Zr2CTe2 [#139]; rev-vdW-DF2; atomic volume: 26.1 A^3/atom
Na2SrPbS4 [#121]; PET-MAD-S 1.6 (machine-learned potential); atomic volume: 26.1 A^3/atom
c-BN, at 3 GPa; PET-OMat-S (machine-learned potential); atomic volume: 5.9 A^3/atom; vs experiment: BN (F-43m) at ambient pressure: volume = 5.91 Å³/atom (diffraction)
MnFe2PtPd8 [Pmm2]; PBEsol; atomic volume: 14.1 A^3/atom
MgZnSiO4 [Imma]; r2SCAN; atomic volume: 9.5 A^3/atom
PdPb2Zn [#25]; revPBE; atomic volume: 24.9 A^3/atom
CuPt-ordered In0.5Ga0.5P, +1% uniaxial strain along [0001]; PW91; atomic volume: 23.9 A^3/atom
PbTiO3 [Pm-3m], at 20 GPa; PBE; atomic volume: 11.4 A^3/atom; vs experiment: PbTiO3 (P4mm) at ambient pressure: volume = 12.62 Å³/atom (298 K, diffraction)
AlB3N4 [#215]; PET-OMAD-S (machine-learned potential); atomic volume: 7.0 A^3/atom
Mg2CdZn2O5 [R3m], -3% uniaxial strain along [0001]; PBEsol; atomic volume: 12.5 A^3/atom
ZrNiSi2 [#31]; PBEsol; atomic volume: 14.1 A^3/atom
alpha-quartz SiO2 [#154], at 3 GPa; PET-OMat-S (machine-learned potential); atomic volume: 12.4 A^3/atom; vs experiment: SiO2 (P3221) at ambient pressure: volume = 12.54 Å³/atom (diffraction)
Cu2CdTiTe4 [I-42m], +1% uniaxial strain along [110]; PBEsol; atomic volume: 28.8 A^3/atom
LiYTe2 [R-3m]; PET-OMat-S (machine-learned potential); atomic volume: 28.8 A^3/atom
ordered InSb0.75As0.25 [#215]; PBEsol; atomic volume: 33.0 A^3/atom
h-ScN [#194]; PBE; atomic volume: 13.6 A^3/atom; vs experiment: ScN (Fm-3m): volume = 10.94 Å³/atom (diffraction)